First-principles data

Crystal & Space group & Case & experimental value & Functional & Remark & Result \\
\hline
3R graphite (carbon) & - & - & C (diamond, Fd-3m): bulk modulus = 443 GPa & rev-vdW-DF2 & - & bulk modulus 159 GPa \\
Mo2W2NbTa & Amm2, No. 38 & +1% axial strain in the [010] direction & - & PET-OMAD-S (machine-learned potential) & - & volume 16.2 Å³ per atom \\
GeSi3O8 & Cmmm, No. 65 & biaxial ε∥ = -1.5%, (010) plane & - & rigid-ion Morse (force field) & - & energy relative to the unstrained cell 8.517 meV/atom; mean in-plane stress, positive in tension -10.86 GPa \\
TaNbO4 & Pmn2_1, No. 31 & - & - & PBEsol & - & volume 11.7 Å³ per atom \\
zinc-blende aluminum phosphide & - & biaxial ε∥ = -2%, (001) plane & unstrained AlP (F-43m): zone-centre TO phonon = 13.2 THz, or 440.3 cm⁻¹ & PBEsol & without LO-TO splitting & highest zone-center phonon 451 cm⁻¹ \\
AlTaO4 & I-4m2 & -3% biaxial strain in the (001) plane & - & PBE & without LO-TO splitting & highest zone-center phonon 793 cm⁻¹ \\
Ga6P5As & Pmm2, No. 25 & biaxial ε∥ = -0.8%, (100) plane & - & PBEsol+D3(BJ) & - & volume 20.3 Å³ per atom \\
Cd3Se2Te & P3m1, No. 156 & +2.25% axial strain in the [0001] direction & - & bond-order (force field) & - & energy relative to the unstrained cell 2.741 meV/atom; uniaxial stress, positive in tension 1.308 GPa \\